Calculated properties

According to r²SCAN, GaBAs2 (I-42d, #122) has a ρ_calc of 5.40 g/cm3, an E_hull (compound itself excluded from the hull) of 114 meV per atom and an energy of cohesion of 3.87 eV/atom. At the r²SCAN level, YAl3Se6 (P-31c, #163) shows a ρ_calc of 2.93 g/cm3, an E_hull (compound itself excluded from the hull) of -4 meV per atom and an energy of cohesion of 4.31 eV/atom. At the r²SCAN+U level, LiCuO2 (C2/c, #15) shows a net spin moment of 0.00 μB/atom. According to r²SCANh, Cu12Cd6Si5As2Te11S12 (P1, #1) has a ΔHf of -0.40 eV/atom. At the r²SCAN level, Bi2Hf4N3 (P-3m1, #164) shows a computed band gap of 0.00 eV. At the r²SCAN+rVV10 level, rocksalt manganese monotelluride shows an energy of the next band above the CBM at the same k-point, relative to the CBM of 0.52 eV, a minimum VB1–VB2 splitting over states near the VBM of 0.00 eV, a hole effective mass in the lightest direction of 0.28 m₀, a largest principal effective mass of holes of 0.28 m₀, an abs(Ev↑ − Ev↓) of 0.00 eV and an energy separation to the next band at the valence band maximum of 0.00 eV. As measured, MnTe (hexagonal, P63/mmc) has a hole mass of 0.35 m_e (single crystal, 2.5e+17 carriers per cm³, 100 K, p-type, from thermopower and resistivity). According to r²SCAN, Mg2Pt3B (P4_332, #212) has a net spin moment of 0.00 μB/atom. At the r²SCAN level, Ta2Co3IrGa2 (P-4m2) shows a maximum on-site magnetic moment of 1.49 Bohr magnetons, a magnetization of 0.43 T, an abs(P(EF)) of 100 % and an energy by which FM order is favored over the best competing order of 52 meV per magnetic atom. At the r²SCAN level, Pd13Tl2 (Fmmm, #69) (remark: the magnetic order is undecided) shows a net spin moment of 0.14 μB/atom. At the an estimate of Ce³⁺'s light (r²SCAN+U ΔSCF and a learned potential's force constants, scaled to measurement) level, calcium thorium phosphate (Pnma, #62) shows an estimated photon energy of 5d → 4f emission from trivalent cerium of 3.98 eV. At the r²SCAN level, Nb4Ni14TlTe2 (I4/mmm) shows an atomic volume of 14.6 Å³/atom. At the r²SCAN level, CaRhGe3 (Pm-3n, #223) shows a ΔHf of -0.57 eV/atom. According to r²SCAN, Pt4CuAl (P2/m, #10) has a ρ_calc of 16.68 g/cm3, an E_hull (compound itself excluded from the hull) of 76 meV per atom, an energy of cohesion of 5.51 eV/atom and an electronic DOS g(EF) of 0.46 per eV per atom. At the r²SCAN level, Li6Ba8Zn2NF23 (I4/mmm, #139) shows a bulk elastic modulus of 80 GPa. At the GGA-PBEsol level, a Sc2AlC(10-10) slab (P6_3/mmc, #194) shows a surface energy γ of 1.12 J m⁻². At the r²SCAN level, Sm2MnRhO6 (P2_1/c, #14) shows a ρ_calc of 7.84 g/cm3 and an E_hull (compound itself excluded from the hull) of 27 meV per atom. At the r²SCAN level, a RuIrGa3(0 0 1) slab (I4mm, #107) shows a surface energy γ of 1.38 J m⁻². According to HSE, SrMgB2O5 (Pbca, #61) has a computed band gap of 7.24 eV. According to r²SCAN, Mn2TiN3 (I4/mmm) has a maximum on-site magnetic moment of 3.37 Bohr magnetons, a magnetization of 0.00 T, an abs(P(EF)) of 0.00 % and an energy by which FM order is favored over the best competing order of -57 meV per magnetic atom. According to r²SCAN, of the electrons alone, at long wavelengths, NdHfGeTaO8 (C2, #5) has a birefringence δ of 0.040 and a refractive index of 2.113. At the r²SCAN level, GaTi4Ge3Te4 (P-42m, #111) shows a shear modulus of 44 GPa and a Young modulus of 110 GPa. According to r²SCAN, ScCo2In (Pmma) (remark: the magnetic order is undecided) has a net spin moment of 0.00 μB/atom. According to r²SCAN+rVV10, Na2Ni4CuSn3 (I4/mmm) has an atomic volume of 17.4 Å³/atom. According to r²SCAN, La2HfN3 (P4/nmm, #129) has a ΔHf of -1.64 eV/atom. At the HSE level, K2H(NH2) (Pnna) shows a computed min. direct gap of 3.94 eV, a ρ_calc of 1.55 g/cm3 and an E_hull (compound itself excluded from the hull) of 32 meV per atom. According to r²SCAN, GdBiV5O14(PO4) (P1, #1) has a shear modulus of 20 GPa and a Young modulus of 49 GPa. At the r²SCAN level, Ag8Ru8O27 (R3m) shows a net spin moment of 0.28 μB/atom. At the HSE06 with spin-orbit coupling level, Ge2Si (P-42m) shows a computed band gap of 0.89 eV. At the HSE level, Bi7SnSi5O20(AsO4) (P1, #1) shows a ΔHf of -1.91 eV/atom. According to GGA-PBEsol, cubic perovskite barium metastannate has an atomic volume of 14.0 Å³/atom. As measured, BaSnO3 (Pm-3m) has a volume of 13.87 Å³/atom (diffraction). According to r²SCAN, a V6Mo5Ru(1 1 2) slab (Immm, #71) has a surface energy γ of 3.25 J m⁻². At the r²SCAN level, Ac3Cu4Si4 (Immm, #71) shows an atomic volume of 20.9 Å³/atom.